{"formula": "RbK2SbCl6", "sg": "Fm-3m, #225", "xc": "DFT (r2SCAN)", "formation energy from the elements [eV/atom]": -1.65}
{"formula": "CoFeSi4", "sg": "Cmce, #64", "xc": "DFT (PBE)", "net magnetization [μB per atom]": 0.00}
{"formula": "inverse spinel SnMg2O4", "sg": "Imma, #74", "xc": "DFT-LDA", "theoretical lowest direct bandgap [eV]": 2.426}
{"formula": "Sn4AuIn4Ag", "sg": "C2, #5", "case": "biaxial ε_∥ = +1.6%, (010) plane", "xc": "PET-OMat-S (machine-learned potential)", "volume [Å^3/atom]": 26.3}
{"formula": "Mg3Cd3S5Se", "sg": "P3m1", "case": "on the lattice of Mg3Zn3S5Se", "xc": "DFT (PBEsol)", "hole effective mass m_h* harmonically averaged over directions [mₑ]": 0.438}
{"formula": "NiAgZr2", "sg": "P4/mmm, #123", "xc": "DFT (PBEsol)", "C13 [GPa]": 114.8, "C33 [GPa]": 173.4, "C44 [GPa]": 57.58, "ν (Hill average)": 0.380, "speed of sound (longitudinal, polycrystalline) [km s⁻¹]": 4.474, "speed of sound (shear waves, polycrystal) [km s⁻¹]": 1.965}
{"formula": "HfPtTe4", "sg": "P2/m", "case": "at 2 GPa", "xc": "r²SCAN+D3(BJ)", "longest Te–X distance (X = first-shell neighbor) [Å]": 2.865, "change in cell volume [%]": -5.998}
{"formula": "TiBaS3", "sg": "P3m1, #156", "case": "in the unit cell of BaHfS3", "xc": "DFT (PBEsol)", "theoretical lowest direct bandgap [eV]": 0.914, "experimental value": "unstrained TiBaS3 (quasi-1D hexagonal, P63cm): band gap 0.35 eV (polarised infrared transmission)"}
{"formula": "Ti2V2CN", "sg": "Pm, #6", "xc": "MACE-MPA-0 (machine-learned potential)", "remark": "without LO-TO splitting", "maximum zone-center phonon frequency (no LO-TO splitting) [cm⁻¹]": 619}
{"formula": "Ni2KSe2", "sg": "I4/mmm, #139", "xc": "AM05", "DOS within ~0.2 eV of E_F [states/eV per atom]": 1.110}
{"formula": "Al3GaN4", "sg": "P-43m, #215", "case": "P = 16 GPa", "xc": "hybrid DFT (HSE06)", "theoretical energy band gap [eV]": 4.72, "experimental value": "Al0.75Ga0.25N (alloy, wurtzite, P63mc): band gap 5.25 eV (film, 300 K, deep-UV photoluminescence)"}
{"formula": "ReW3S8", "sg": "Pmm2, #25", "case": "ε = +2.4% along [001], all other strain components zero", "xc": "PBE+D3(BJ)", "theoretical energy band gap [eV]": 0.00}